With r2SCAN+D3(BJ), we obtain for tetragonal LiAuSb (P4/nmm) a density of states within about 0.4 eV of the Fermi level of 0.443 states/eV per atom and an energy relative to the F-43m order of 126.9 meV/atom. Calculations on SrAg4CaO4 (C2) with MACE-MPA-0 (machine-learned potential) yield a shear modulus (Hill average) of 7.96 GPa, a Young's modulus (Hill average) of 22.15 GPa, a Poisson's ratio (Hill average) of 0.392, a longitudinal speed of sound in a polycrystal of 2.824 km/s, a transverse speed of sound in a polycrystal of 1.191 km/s and an elastic Debye temperature of 151.8 K. Calculations on tetragonal Sr2TiMoS6 (I4/m) with DFT-PBE yield a density of states within about 0.2 eV of the Fermi level of 0.449 states/eV per atom, a spin polarisation near the Fermi level of 29.26 % and a largest spin moment on one atom of 0.731 μB. With rigid-ion Morse (force field), we obtain for tetragonal zirconia (ZrO2) (P4_2/nmc) (+3% [001]/[100] shear strain) (remark: doubtful: this method may have relaxed the cell to another structure than the given one; without LO-TO splitting) a top optical phonon of 914 cm⁻¹. Experimentally, unstrained ZrO2 (tetragonal, P42/nmc) has a highest zone-centre phonon of 648 cm⁻¹ (powder, Raman spectroscopy). Calculations on rhombohedral Ti4C3N (R-3m) ((0001)-plane biaxial strain: -0.75%) with GFN1-xTB (tight binding) yield an energy relative to the unstrained cell of 1.547 meV/atom and a mean in-plane stress, positive in tension of -3.679 GPa. With DFT (r2SCAN), we obtain for Nb3VC3Si (P3m1) a density of states within about 0.4 eV of the Fermi level of 0.474 states/eV per atom. With HSE06@PBE, we obtain for orthorhombic aluminum thiophosphate (AlPS4) (P222) a theoretical band gap of 3.7 eV. With DFT-PBE, we obtain for trigonal In6PAs4Sb (P3m1) (+1.2% [0001] uniaxial strain) a volume of 30 Å³ per atom. Calculations on monoclinic BeHgZn2Te4 (C2) ((001)-plane biaxial strain: +2.4%) with PBE+D3(BJ) yield a volume of 30 Å³ per atom. Calculations on Ge3Si (C2/m) with DFT-PBE (remark: doubtful: the gap is so narrow that the bands may be crossed or inverted) yield a theoretical smallest direct gap of 0.056 eV. Calculations on tetragonal copper(I) sulfide (Cu2S) (I4_1/amd) (+2.25% (001) biaxial strain, out-of-plane dimension fixed) with DFT-PBEsol (remark: doubtful) yield an energy relative to the unstrained cell of 8.532 meV/atom. Calculations on GeSiO4 (P21/c) (+1% uniaxial strain along [010]) with DFT-PBEsol yield a hole mass (harmonic mean over directions) of 1.288 m_e, an energy relative to the unstrained cell of 0.631 meV/atom and a uniaxial stress, positive in tension of 2.460 GPa. Calculations on monoclinic ordered Hf0.2Zr0.6Ti0.2N (Cm) (-1.2% [001] uniaxial strain) with PET-MAD-S 1.6 (machine-learned potential) yield a volume of 12 Å³ per atom. With GFN1-xTB (tight binding), we obtain for β-silver iodide a bulk modulus of 42 GPa. In experiments on AgI (P63mc), the bulk modulus is 24 GPa (β). Calculations on orthorhombic ordered AlP0.25As0.75 (Amm2) (using the Ga4PAs3 cell parameters) with MS2 yield a mean electron mass of 0.32 electron masses. With DFT-PBEsol, we obtain for rhombohedral ordered HgSe0.25Te0.75 (R3m) ((0001)-plane biaxial strain: -4.5%) an energy relative to the unstrained cell of 32.90 meV/atom and a mean in-plane stress, positive in tension of -3.552 GPa. Calculations on trigonal SrCuFeF6 (P-31c) with DFT (r2SCAN) yield a theoretical gap between filled and empty bands at the mesh's k-points, which can be wider than the band gap (0 if under 0.1 eV) of 0.00 eV. Calculations on fluorite cadmium fluoride (Fm-3m) with DFT-PBEsol yield a theoretical smallest direct gap of 3.304 eV. As measured, CdF2 (Fm-3m) has a smallest direct gap of 8.4 eV. Calculations on tetragonal Zr2Ir (I4/mcm) ((001)-plane biaxial strain: -0.5%) with PET-MAD-S 1.6 (machine-learned potential) yield an energy relative to the unstrained cell of 0.918 meV/atom and a mean in-plane stress, positive in tension of -1.475 GPa. With DFT (r2SCAN), we obtain for orthorhombic Li2FeO3 (Cmc2_1) ((100)-plane biaxial strain: +2%) a net moment of 0.0 μB per atom. With DFT-PBE, we obtain for orthorhombic Li2AgSb (Cmcm) ((001)-plane biaxial strain: +1.6%) (remark: without LO-TO splitting) a top optical phonon of 332 cm⁻¹. With PET-OMAD-S (machine-learned potential), we obtain for tetragonal ordered Ba0.5Sr0.5TiO3 (P4/mmm) (+0.75% [001] uniaxial strain) an energy relative to the unstrained cell of 0.546 meV/atom and a uniaxial stress, positive in tension of 1.905 GPa. With DFT (LDA), we obtain for orthorhombic Sc2YN3 (Immm) a volume of 12 Å³ per atom. With PET-MAD-S 1.6 (machine-learned potential), we obtain for HfCoIr2Si4 (Pm) (-1.5% biaxial strain in the (001) plane) a volume of 14 Å³ per atom. With rigid-ion Morse (force field), we obtain for monoclinic zinc metasilicate (ZnSiO3) (Cm) (remark: doubtful: it relaxed to a cell whose proportions differ from the given one's by over 8%) a volume of 10 Å³ per atom. Experiment gives ZnSiO3 (C2/c) a volume of 11.05 Å³/atom (diffraction). With PET-OMAD-S (machine-learned potential), we obtain for vacancy-ordered double perovskite Cs2PdCl6 (Fm-3m) (on the lattice of Cs2PdBr6) a lowest optical phonon at the zone centre (negative if imaginary) of 36.17 cm⁻¹. With PET-MAD-S 1.6+D3(BJ) (machine-learned potential), we obtain for tetragonal lanthanum tantalate (LaTaO4) (P-4m2) a volume of 12 Å³ per atom. In the lab, LaTaO4 (Cmc21) shows a volume of 13.72 Å³/atom (diffraction). With DFT-PBEsol, we obtain for Ag2CuIn (P3m1) a lattice constant a of 2.949 Å, a lattice constant c of 27.39 Å, a density of 9.514 g/cm³ and a mean distance to the nearest neighbour of 2.758 Å. Calculations on tetragonal Bi2RuAlO6 (I4/m) with DFT-PBE yield a density of states within about 0.2 eV of the Fermi level of 0.493 states/eV per atom, a spin polarisation near the Fermi level of -88.23 % and a largest spin moment on one atom of 0.611 μB. With DFT-PBE, we obtain for monoclinic Ag3Cu3Sn2 (Pm) (-1% [001] uniaxial strain) a density of states within about 0.2 eV of the Fermi level of 0.259 states/eV per atom, an energy relative to the unstrained cell of 0.175 meV/atom and a uniaxial stress, positive in tension of -0.277 GPa. With DFT (r2SCAN), we obtain for a sheet of Hf3TiS8 (-2% biaxial strain in its plane) an energy relative to the unstrained cell of 10.08 meV/atom and a mean in-plane stress, positive in tension of -2.255 N/m. With PW91+SOC, we obtain for WC-type niobium nitride (P-6m2) a theoretical band gap of 0.0 eV. In experiments on NbN (δ, cubic, Fm-3m), the band gap is 0 eV (a metal, no gap).